According to DFT (r2SCAN), tetragonal NbYO4 has a theoretical band gap of 4.33 eV. In experiments on NbYO4 (monoclinic fergusonite, C2/c), the band gap is 4.56 eV (powder, 300 K, diffuse reflectance).